ZnGe4S5 [I4/mmm] was studied in vdW-DF-C09 (remark: doubtful: so small a gap may close between the k-points), where its calculated band gap equals 0.09 eV. Within DFT-r2SCAN, hexagonal BN (-2.4% strain along the [11̄00] axis, no transverse cell relaxation) is found to have a calculated band gap of 4.21 eV. Experiment gives unstrained BN (hexagonal, P63/mmc) a band gap of 5.97 eV (single crystal). Within optB86b-vdW, TaNbSe5 [I4mm] is found to have a calculated band gap of 0.00 eV. Within DFT-HSE06, PbSi₄C₅ [No. 160] (-3.6% (0001) biaxial strain, out-of-plane dimension fixed) is found to have a calculated band gap of 0.83 eV. Within PBEsol0, AlGa₃Sb₂As₂ [No. 115] is found to have a calculated band gap of 1.60 eV. CuO₂ [No. 63] was studied in DFT-PBEsol, where its calculated band gap equals 0.00 eV. Within DFT-PBE, Ba3In2O6 [I4/mmm] (-2.4% biaxial strain in the (100) plane, other dimensions held) is found to have a calculated band gap of 1.05 eV. Experimentally, unstrained Ba3In2O6 (tetragonal, I4/mmm) has a band gap of 2.8 eV (powder). Within DFT-PBEsol, InAl3O6 [Cm] (-2.25% biaxial strain in the (100) plane) is found to have a calculated band gap of 3.34 eV. LiNbO3 [C2/m] was studied in HSE06@PBE, where its calculated band gap equals 5.51 eV. When LiNbO3 (ferroelectric, R3c) is measured, the optical gap is 3.78 eV (direct, optical absorption). TiBa₂O₄ [No. 139] was studied in revPBE, where its calculated band gap equals 1.88 eV. MoW₃O₁₂ [No. 75] (+0.75% (001) biaxial strain) was studied in DFT (LDA) (remark: doubtful: the gap is so narrow that the bands may be crossed or inverted), where its calculated band gap equals 0.13 eV. GaPr₃C [No. 221] was studied in DFT-r2SCAN, where its calculated band gap equals 0.00 eV.